We ran BLYP on HfZrO4 [P-4m2] (+2.4% biaxial strain in the (001) plane) and found that its volume per atom is 12.3 Å^3/atom.
We ran PBE+D3(BJ) on AlBNP [P-6m2] (external pressure of 1 GPa) and found that its volume per atom is 14.4 Å^3/atom.
When Ca2CdGe [Fmmm] is calculated with PET-OMat-S (machine-learned potential), the volume per atom is 25.8 Å^3/atom.
When GaN (gallium mononitride) [R-3m] is calculated with PBEsol, the volume per atom is 11.9 Å^3/atom. In the lab, GaN (P63mc) shows a volume of 11.52 Å³/atom (diffraction).
We ran LDA on CsK2 [P63/mmc] (remark: doubtful) and found that its volume per atom is 75.0 Å^3/atom. Experimentally, CsK2 (P63/mmc) has a volume of 87.50 Å³/atom (diffraction).
When Au2AgInSn [P-6m2] is calculated with PBEsol, the volume per atom is 21.8 Å^3/atom.
We ran PBE on Y2In2AlN5 [Imm2] (external pressure of 9 GPa) and found that its volume per atom is 12.3 Å^3/atom.
We ran PBE+U on Na2CoInF7 [Ima2] and found that its volume per atom is 14.2 Å^3/atom.